Formula; Symmetry; Method; Atomic volume [Å³/atom]; experimental value
Ba3As2O8; R-3m; DFT (PBEsol); 15.5; volume = 15.63 Å³/atom (diffraction)